Crystal & Symmetry & Case & Method & Remark & Result & experimental value \\
\hline
Al2B5N7 & Cm & Cd_Al, on 1 of 6 sublattice sites & DD-r²SCANH & - & calculated largest gap near E_F 2.699 eV; calculated E_gap (HOMO-LUMO) 1.502 eV; total magnetic moment per cell 1 μB; maximum local spin moment 0.226 μB & - \\
Ba4Bi2O & P2_1/m & Vac_Bi[0] (8-fold site), 28 atoms/cell & DFT (r2SCAN) & - & avg. 1NN radial relaxation around the defect (+ outward, − inward) 0.069 Å; maximum host-atom displacement Δr_max 0.113 Å & - \\
Mo2PtAl9 & R3 & Zn substituting for Al (site 3 of 5), 1 in 36 & DFT (r2SCAN) & - & energy of substitution 0.56 eV & - \\
W2TiMoTe8 & Pmm2 & Te_W[0] (site 1 of 2), supercell size: 24 atoms, reference: pure elements & DFT (r2SCAN) & doubtful: it includes the strain energy of another functional's geometry & energy of formation 2.78 eV & - \\
InGaPAs & Pmm2 & (100)-oriented surface, 10.1 Å slab & PET-OMAD-S (machine-learned potential) & - & surface energy γ 0.62 J/m² & - \\
In3Bi2SbS6 & Cm & - & evGW0@r²SCAN & - & calculated band gap E_g 1.36 eV & - \\
Zr3RhNi2Ga3 & P-62m & - & DFT-PBEsol & without LO-TO splitting & ω_max(Γ) 243 cm⁻¹ & - \\
Nb5Pd4Au & P4/mmm & (110)-oriented surface, 5.9 Å slab & DFT-PBEsol & - & work function φ 4.35 eV & - \\
V7Co & I4/mmm & (100)-oriented surface, 10.3 Å slab & MACE-MPA-0 (machine-learned potential) & - & surface energy γ 2.47 J/m² & - \\
AlB5P5As & Pm & Vac_P[0] (site 3 of 5), 24 atoms/cell & vdW-DF2 & - & calculated E_gap (HOMO-LUMO) 0.000 eV & - \\
BaIrIn2 & Cmcm & - & MACE-MPA-0 (machine-learned potential) & - & mean atomic volume 26.8 Å^3/atom & volume 25.71 Å³/atom (diffraction) \\
Li2SrAsH & Cmcm & neutral H vacancy, 40-atom cell & DFT-PBEsol & - & calculated largest gap near E_F 0.551 eV; calculated E_gap (HOMO-LUMO) 0.551 eV & - \\
Ti3Ga & Pmmn & (100)-oriented surface, 9.2 Å slab & TM & - & work function φ 4.41 eV & - \\
Ca5PdAu4 & P4/mmm & (110)-oriented surface, 7.5 Å slab & DFT (r2SCAN) & - & electronic density of states near the Fermi level (within about 0.2 eV) 0.564 states/eV per atom & - \\
Sc5As4S & I4/m & - & DFT-PBEsol & - & mean atomic volume 19.3 Å^3/atom & - \\
Mg3Y2Au4 & P-3m1 & (10-10)-oriented surface, 8.2 Å slab & DFT-PBEsol & doubtful: the cells may differ in a second way, such as a distortion that only some of them made, so their differences needn't come from the stated change & surface energy γ 1.14 J/m² & - \\
Cd3S2Se & P6_3mc & (10-10)-oriented surface, 7.3 Å slab & HLE16 & - & IP 7.18 eV & - \\
TiVN & P3m1 & (11-20)-oriented surface, 7.2 Å slab & EV93 & - & net spin moment 0.16 μB/atom & - \\
NbPt2 & Immm & Ni substituting for Pt, 1 in 18 & DFT (r2SCAN) & - & electronic density of states near the Fermi level (within about 0.4 eV) 0.546 states/eV per atom & - \\
delta-tungsten monocarbide & - & Ru_W, on 1 of 18 sublattice sites & vdW-DF-cx & doubtful: it includes the strain energy of another functional's geometry & energy of substitution 1.24 eV & - \\
Cs2PdH4 & P4_2/mnm & - & hybrid DFT (HSE06) & - & a-axis length 6.211 Å; c lattice constant 9.034 Å & - \\
LaSnSe & P4/nmm & (100)-oriented surface, 4.2 Å slab & HSE12 & - & IP 5.12 eV & - \\
Ta4VRe6Si & Amm2 & - & PET-MAD-S 1.6 (machine-learned potential) & - & G_Hill 106.4 GPa; Young's modulus (Voigt–Reuss–Hill average) 273.6 GPa; highest phonon frequency at q = 0 for the cell used in the calculation 246.2 cm⁻¹; energy of mixing ΔE_mix (reference states: V5Re6Si and Ta5Re6Si, both in space group Cmmm) 26.19 meV per atom; ν_H 0.286; longitudinal sound speed in the polycrystalline material 4.526 km/s & - \\
Hf4S3Se4Te & P3m1 & Lu_Hf (site 2 of 4), on 1 of 12 sublattice sites & r²SCAN+D3(BJ) & - & a-axis length 3.736 Å; c lattice constant 24.61 Å; doped-site bond distance d_avg, averaged over the 6 nearest neighbours 2.708 Å; volumetric strain based on volume per atom 0.214 % & - \\
AgCu2 & Cm & Zn_Cu (site 3 of 6), on 1 of 24 sublattice sites & vdW-DF2 & - & electronic density of states near the Fermi level (within about 0.4 eV) 0.288 states/eV per atom & - \\
Pd3Ag8 & C2/m & - & mBEEF & doubtful: it includes the strain energy of another functional's geometry & formation enthalpy -0.06 eV per atom & - \\
Ti & P6/mmm & Mn substituting for Ti (11-fold site), 1 in 36 & DFT (r2SCAN) & - & energy of substitution 0.57 eV & - \\
Na3H2I & Immm & - & MACE-MPA-0 (machine-learned potential) & - & G_Hill 10.37 GPa; Young's modulus (Voigt–Reuss–Hill average) 24.96 GPa; ν_H 0.203; longitudinal sound speed in the polycrystalline material 3.232 km/s; transverse sound velocity v_t of the polycrystalline aggregate 1.973 km/s; Debye temperature derived from elastic moduli 236.8 K & - \\
MoFe3Ir12 & P4/mmm & - & DFT-PBEsol & not the ground state & bulk elastic modulus 269 GPa & - \\
LiBeAs & P6_3mc & Vac_Be[0], supercell size: 72 atoms, reference: pure elements & DFT (LDA) & doubtful: it includes the strain energy of another functional's geometry & energy of formation 1.12 eV & - \\
Sc9In3N2 & P-3m1 & Bi_In (site 2 of 2), on 1 of 6 sublattice sites & DFT-PBEsol & - & energy of substitution 0.12 eV & - \\
TaPtSe2Te2 & P-3m1 & Vac_Se[0], 24 atoms/cell & hybrid DFT (HSE06) & - & electronic density of states near the Fermi level (within about 0.4 eV) 0.389 states/eV per atom & - \\